Computed values

We ran LDA on a neutral Si vacancy defect (Vac(Si)) (site 4 of 4) in TiNi3Si4 (Pmc21, #26) (32-atom cell, from the pure elements) (remark: doubtful: it includes the strain energy of another functional's geometry) and found that its formation energy E_f is 2.22 eV.
We ran LDA on damiaoite (PtIn2) and found that its N(E) within ~0.4 eV of EF is 0.395 states/eV per atom.
When neutral interstitial Li (Li(i)) in K2MgCoH6 (P-3, #147) (30-atom cell, from the pure elements) is calculated with PET-OMat-S (machine-learned potential), the formation energy E_f is 0.90 eV.
We ran PBEsol on P substituting for Te (next to 2 Bi, 3 In and 1 Sb) in In2BiSbTe4 (P2/m) (1 in 16) (remark: doubtful) and found that its ΔE_sub is 0.57 eV.
When Ga at the Cd position (Ga(Cd)) (site 3 of 4) in MgCd4ZnTe6 (P3m1, #156) (1 in 12) is calculated with PBEsol, the calculated max. energy gap near EF is 0.533 eV and the calculated occupied-unoccupied gap is 0.000 eV.
When Sc3P (Pnma, #62) is calculated with r2SCAN+D3(BJ)-ATM, the N(E) within ~0.4 eV of EF is 0.892 states/eV per atom.
We ran MACE-MPA-0 (machine-learned potential) on Cs5AuBr4 (I4/mmm, #139) and found that its minimum optical phonon frequency ω_min at the Γ point (imaginary modes negative) is 11.15 1/cm.
When the (11-20) surface of BaMgCu2 (R-3m) (4.5 Å film) is calculated with TM (remark: doubtful), the N(E) within ~0.2 eV of EF is 0.409 states/eV per atom.
We ran r2SCAN on Sc3RuGa2Al2Zn (Amm2, #38) and found that its formation energy is -0.65 eV per atom.
When a MgZrSb(001) slab (P4/nmm, #129) (14.7 Å film) is calculated with PBEsol, the N(E) within ~0.2 eV of EF is 0.319 states/eV per atom.
When a CdHg2Se3(010) slab (Cc, #9) (13.0 Å film) is calculated with r2SCAN, the specific surface energy is 0.26 J/m^2.
We ran vdW-DF2 on a Sc2Ti2Ge2N(100) slab (I4/mmm, #139) (10.0 Å film) and found that its N(E) within ~0.2 eV of EF is 0.921 states/eV per atom.
We ran PBEsol on Zn substituting for Au in AuCr4GaS8 (F-43m) (1 in 4) (remark: not the ground state) and found that its N(E) within ~0.4 eV of EF is 0.130 states/eV per atom, its total magnetic moment per cell is 47 Bohr magnetons and its max. atomic spin moment ms is 2.711 Bohr magnetons.
When a K2NiF4-type calcium orthosilicate(100) slab (5.3 Å film) is calculated with r2SCAN+D3(BJ), the specific surface energy is 1.67 J/m^2.
We ran HSE06+D3 on ScClI2 (C2/m) and found that its calculated Eg is 3.28 eV.
We ran PBEsol on Zr2IrCo3 (R-3m) and found that its N(E) within ~0.4 eV of EF is 1.215 states/eV per atom.
We ran PBEsol on YLuTa2O8 (I-4, #82) (remark: doubtful: the cell and its end members may not have kept one structure) and found that its E_mix (ref. LuTaO4 and YTaO4, both I41/a) is 0.705 meV/atom.
When Al at the In position (Al(In)) in Ca2Zn2In (P4/mbm, #127) (1 in 6) is calculated with PET-OMat-S (machine-learned potential), the ΔE_sub is 0.58 eV.
When a Rb2RuCl5Br(100) slab (I4mm, #107) (7.0 Å film) is calculated with r2SCAN, the max. atomic spin moment ms is 1.453 Bohr magnetons.
We ran LDA on an InSn2Te3(11-20) slab (P-3m1, #164) (4.4 Å film) and found that its calculated Eg is 0.00 eV.
When fergusonite lutetium orthoniobate is calculated with PBEsol, the cell parameter a is 6.941 Å, the lattice constant b is 10.78 Å, the cell length c is 5.026 Å and the conventional unit-cell parameter β is 131.7 deg. Experiment gives LuNbO4 (C2/c) a = 6.981, b = 10.827, c = 5.041 Å (single crystal, single-crystal X-ray diffraction, on the paper's own axes).
We ran r2SCAN+SOC on an Y2CuAl3(010) slab (Cm, #8) (6.6 Å film) and found that its N(E) within ~0.2 eV of EF is 0.583 states/eV per atom.
We ran BLYP on a Pb2CdSeTe2(11-20) slab (P3m1, #156) (8.7 Å film) and found that its ionization potential is 4.59 eV.
We ran PBEsol on CsRbK2Na4Se4 (I4mm, #107) and found that its harmonic mean of the directional hole effective masses is 1.185 m₀, its VRH shear modulus G is 10.39 GPa, its VRH-averaged elastic modulus E is 26.83 GPa, its maximum phonon frequency at Γ (simulation cell) is 215.1 1/cm, its E_mix (ref. RbKNa2Se2 and CsKNa2Se2, both P4mm) is 0.848 meV/atom and its isotropic Poisson ratio (VRH) is 0.291.